Computed values

Calculations on MgCu2SnTe4 (space group I-42m) with PBEsol (remark: without LO-TO splitting) yield an ω_max(Γ) of 268 cm⁻¹.

With N12, we obtain for Li2BaSrAs2 (space group P-3m1) (remark: without LO-TO splitting) an ω_max(Γ) of 352 cm⁻¹.

With PBEsol, we obtain for SrBi2O6 (space group P-31m) (+4.5% biaxial strain in the (10-10) plane) (remark: without LO-TO splitting) an ω_max(Γ) of 540 cm⁻¹.

Calculations on KCl (space group P6_3/mmc) with PBEsol (remark: without LO-TO splitting) yield an ω_max(Γ) of 155 cm⁻¹. Experiment gives KCl (Fm-3m) a highest zone-centre phonon of 145.4 cm⁻¹.

With r²SCAN, we obtain for hexagonal GeO2 (shear strain of +2.25% between the [1-100] and [11-20] directions) (remark: without LO-TO splitting) an ω_max(Γ) of 945 cm⁻¹. Measurements on unstrained GeO2 (P3121) find a highest zone-centre phonon of 960 cm⁻¹ (Raman).

Calculations on CsMgRhCl6 (space group P312) with r²SCAN (remark: without LO-TO splitting) yield an ω_max(Γ) of 334 cm⁻¹.

With HSE06, we obtain for Fe2MnPd (space group Cmmm) (remark: not the ground state; doubtful; without LO-TO splitting) an ω_max(Γ) of 272 cm⁻¹.

Calculations on Cr6AlGaN2 (space group Fm-3m) with r²SCAN (remark: without LO-TO splitting) yield an ω_max(Γ) of 725 cm⁻¹.

With rVV10, we obtain for Ga2AlB2N5 (space group Imm2) (under 6 GPa) (remark: without LO-TO splitting) an ω_max(Γ) of 990 cm⁻¹.

Calculations on InCdAs2 (space group P2/m) with PBEsol (remark: without LO-TO splitting) yield an ω_max(Γ) of 218 cm⁻¹.

With r²SCAN, we obtain for Cd4MgZnSe5Te (space group Cm) (-2% (001) biaxial strain) (remark: without LO-TO splitting) an ω_max(Γ) of 307 cm⁻¹.

With LDA, we obtain for Rb2CaMgF6 (space group Fm-3m) (under 3 GPa) (remark: without LO-TO splitting) an ω_max(Γ) of 540 cm⁻¹.

With HSE06, we obtain for HgZn4Te5 (space group R3m) (at 1 GPa) (remark: without LO-TO splitting) an ω_max(Γ) of 200 cm⁻¹.

With r²SCAN, we obtain for InGa6As5Sb2 (space group Imm2) (+2% biaxial strain in the (001) plane, other dimensions held) (remark: without LO-TO splitting) an ω_max(Γ) of 253 cm⁻¹.

Calculations on PbCdSe2 (space group R-3m) (+1% [0001] uniaxial strain) with r²SCAN (remark: without LO-TO splitting) yield an ω_max(Γ) of 155 cm⁻¹.

With PET-OMat-S (machine-learned potential), we obtain for KSrSCl (space group R3m) (remark: without LO-TO splitting) an ω_max(Γ) of 215 cm⁻¹.